Simulation summary

| compound | symmetry | case | method | remark | result | experiment |
|---|---|---|---|---|---|---|
| Ti3NbB4 | Pm | -1.2% biaxial strain in the (010) plane | PBEsol | - | density of states within about 0.2 eV of the Fermi level 0.459 states/eV per atom | - |
| Cu3Mg2CdSb4 | P-42m | at 8 GPa | LDA | - | density of states within about 0.2 eV of the Fermi level 0.338 states/eV per atom | - |
| Cd2AsCl | R-3m | at 4 GPa | r²SCAN | - | density of states within about 0.2 eV of the Fermi level 0.176 states/eV per atom; mean Fermi velocity 5.589 10⁵ m/s | - |
| L12-ordered Fe3Pt | - | - | LAK | - | density of states within about 0.2 eV of the Fermi level 0.914 states/eV per atom; spin polarisation near the Fermi level -77.77 %; largest spin moment on one atom 3.190 μB | ordered moment = 2.7 μB (for Fe) |
| delta-tungsten mononitride | P-6m2 | uniaxial [1-100] strain of +1.6% | LDA | - | density of states within about 0.2 eV of the Fermi level 0.481 states/eV per atom; mean Fermi velocity 7.369 10⁵ m/s; energy relative to the unstrained cell 4.510 meV/atom; uniaxial stress, positive in tension 9.105 GPa | - |
| CaGeH4 | P-6m2 | - | PBEsol | - | density of states within about 0.2 eV of the Fermi level 0.098 states/eV per atom | - |
| TiWO5 | Amm2 | (001) plane strained biaxially by -2.4% | vdW-DF-C09 | doubtful | density of states within about 0.2 eV of the Fermi level 0.100 states/eV per atom | - |
| Pd2GeAl | C222 | using the Pd2GeSi cell parameters | LAK | - | density of states within about 0.2 eV of the Fermi level 0.433 states/eV per atom; mean Fermi velocity 6.117 10⁵ m/s | - |
| Ag2Cu3InSn2 | Pm | uniaxial [010] strain of +1% | PBE | - | density of states within about 0.2 eV of the Fermi level 0.316 states/eV per atom; energy relative to the unstrained cell 0.303 meV/atom; uniaxial stress, positive in tension 0.536 GPa | - |
| Ta2CrC3 | Immm | - | PBE | - | density of states within about 0.2 eV of the Fermi level 0.275 states/eV per atom; spin polarisation near the Fermi level 5.15 %; largest spin moment on one atom 2.353 μB | - |
| Co2PdSi6 | P-3m1 | - | PBE | - | density of states within about 0.2 eV of the Fermi level 0.256 states/eV per atom | - |
| TiTaW6 | Pmmm | +1.6% (001) biaxial strain, out-of-plane dimension fixed | r²SCAN | - | density of states within about 0.2 eV of the Fermi level 0.547 states/eV per atom; energy relative to the unstrained cell 15.44 meV/atom; mean in-plane stress, positive in tension 9.560 GPa | - |
| Ta2Nb3C5 | P-6m2 | - | PBEsol | - | density of states within about 0.2 eV of the Fermi level 0.795 states/eV per atom | - |
| VWSe2Te2 | P3m1 | on the lattice of NbWSe2Te2 | LDA | - | density of states within about 0.2 eV of the Fermi level 0.318 states/eV per atom; spin polarisation near the Fermi level -39.17 %; largest spin moment on one atom 0.859 μB | - |
| LaIn2 | Imma | - | PBE | - | density of states within about 0.2 eV of the Fermi level 0.763 states/eV per atom | - |
| TiAg | P4/nmm | using the TiCu cell parameters | PBE | - | density of states within about 0.2 eV of the Fermi level 0.467 states/eV per atom; mean Fermi velocity 4.764 10⁵ m/s | - |